Computed values

Crystal  Symmetry  Case  observed  Theory  Average volume per atom [A^3/atom]
orthorhombic Cs4Ge3S3  Fmm2, No. 42  at p = 0.5 GPa  -  CHGNet 0.3.0 (machine-learned potential)  35
PdNi2  Immm  -0.75% uniaxial strain along [001]  -  MEAM (force field)  12
orthorhombic In4Al2P3As3  Pmm2, No. 25  under biaxial strain of -3% in the (001) plane  -  DFT-PBEsol  24
cubic perovskite calcium hafnate  Pm-3m, No. 221  -  -  DFT-PBE  14
PbFCl-type BaFBr  -  -  volume 25.20 Å³/atom (diffraction)  DFT (LDA)  24
cubic perovskite BZO  -  -  volume 14.73 Å³/atom (diffraction)  DFT (LDA)  14
tetragonal NaAgSe  P4/nmm, No. 129  under biaxial strain of -0.75% in the (001) plane  -  DFT-PBE  22
WSiC2  P3m1  -  -  DFT-PBEsol  11
TaW2MoN4  P-3m1  -1.6% biaxial strain in the (0001) plane  -  MACE-MPA-0 (machine-learned potential)  10
tetragonal V2O5 (vanadia)  I4/mmm, No. 139  at p = 2.5 GPa  V2O5 (Pmmn) at ambient pressure: volume 12.65 Å³/atom (diffraction)  DFT-r2SCAN  15
orthorhombic In3Na5O4  Pmm2, No. 25  uniaxial strain ε = +1% along [010]  -  MACE-MPA-0 (machine-learned potential)  18
GeZr2TiO8  C222  -  -  DFT-PBEsol  13